With PBEsol, we obtain for Fe1 Re2 Sn3 (Cmmm, orthorhombic) a minimum optical phonon frequency ω_min at the Γ point (imaginary modes negative) of 30.24 cm-1.
With HSE12, we obtain for stannous selenide (P63mc, hexagonal) a calculated energy band gap of 0.4 eV. In experiments on SnSe (orthorhombic distorted rock salt), the band gap is 0.9 eV (300 K, indirect).
With PBEsol, we obtain for In1 La4 Zn1 (P4/mmm, tetragonal) an average volume per atom of 29 Å³/atom.
Calculations on Ge1 V1 Zr1 (P4/nmm, tetragonal) with MS2 yield a density of electronic states g(E) within roughly 0.4 eV on either side of the Fermi level of 0.499 states/eV per atom.
Calculations on Ga1 Ta3 (Pm-3n, cubic) with HSE06 yield a calculated energy band gap of 0.0 eV.
With PET-OMat-S (machine-learned potential), we obtain for Be2 O1 Te1 (P-4m2, tetragonal) an average volume per atom of 14 Å³/atom.
Calculations on cubic dimagnesium silicide with PBEsol yield an average volume per atom of 21 Å³/atom. Experiment gives it a volume of 21.34 Å³/atom (diffraction).
With PBEsol, we obtain for Ag1 Cu1 Ru1 Ta1 (Pmmm, orthorhombic) an average volume per atom of 15 Å³/atom.
With HSE06, we obtain for Pd1 Sn1 (Cmcm, orthorhombic) (remark: without LO-TO splitting) a highest Γ-point phonon frequency of 172 cm-1.
Calculations on ZnAlPSe (R3m) with PET-OMAD-S (machine-learned potential) yield a bulk modulus B of 73 GPa.
Calculations on Ag3 Al1 Sn2 Sr6 (C2, monoclinic) (-1% strain applied along the [001] axis) with SevenNet-0 (machine-learned potential) yield a minimum optical phonon frequency ω_min at the Γ point (imaginary modes negative) of 45.42 cm-1.
Calculations on Cs2 F6 Li1 Na3 (C2, monoclinic) with r2SCAN yield a maximum phonon frequency at Γ (simulation cell) of 412.8 cm-1 and an E_mix (ref. CsNa2F3 and CsLi2F3, both Immm) of 6.44 meV/atom.